First-principles data

orthorhombic SnCu2Te3 [Fdd2, orthorhombic]
functional: r2SCAN+rVV10
occupied Te 5s band centre relative to E_F: -12.06 eV
Te 5p PDOS per atom integrated over occupied states: 4.5
occupied Te 5p band centre relative to E_F: -3.62 eV

orthorhombic AgNa2As [Cmcm, orthorhombic]
functional: r2SCAN
rate of change of the band gap with pressure: -12.1 meV/GPa
theoretical dE_g/d ln V: 0.38 eV
theoretical change in the smallest direct energy gap per unit volumetric strain: -0.03 eV
bulk modulus under hydrostatic loading: 31.7 GPa

NbBe2 [Fd-3m]
functional: r2SCAN
bare conduction-electron plasma energy E_p: 2.96 eV
lowest plasmon energy: 18.81 eV
LSPR quality factor −ε′/ε″ (λ = 633 nm): 0.11
solar absorptance α_s (opaque): 36 %
fraction of daylight transmitted by a 10-nm-thick film: 23 %
mean imaginary dielectric constant ε₂ due to interband transitions at wavelengths of 800 to 2500 nm: 62

monoclinic IrNa3Cl7 [Cm, monoclinic]
functional: HSE06
max. abs. magnetic moment per Ir atom (within atomic spheres): 0.59 μB

monoclinic Na2CuV2O4F6·2H2O [P2_1/c, monoclinic]
functional: r2SCAN
rate of change of the band gap with pressure: -10.8 meV/GPa
theoretical dE_g/d ln V: 0.51 eV
theoretical change in the smallest direct energy gap per unit volumetric strain: 0.39 eV
fractional change in magnetic moment per fractional change in volume: -0.11
bulk modulus under hydrostatic loading: 46.8 GPa

Sb2SeS2 [C2/m]
functional: r2SCAN+rVV10
theoretical energy gap: 1.10 eV
measured: Sb2SeS2 (alloy, Pnma): band gap = 1.42 eV (film, optical transmission)

monoclinic Y5O10Te2Cl3 [C2/m, monoclinic]
functional: r2SCAN
electron mass parallel to the b-axis: 0.57 m0
effective electron mass in the c direction: 1.5 m0
m_e* (⊥ bc): 36 m0

trigonal ScCdRbCl6 [P-31c, trigonal]
functional: r2SCAN+rVV10
zz component of the Rb electric-field-gradient tensor in its principal axis system: -2.00 ×10²¹ V/m²
Rb quadrupolar asymmetry parameter η_Q: 0.00
magnitude of e²qQ/h at the Rb site: 6.45 MHz
Rb NQR frequency ν_NQR (highest line): 3.22 MHz
zz component of the Cd electric-field-gradient tensor in its principal axis system: 0.70 ×10²¹ V/m²
Cd quadrupolar asymmetry parameter η_Q: 0.00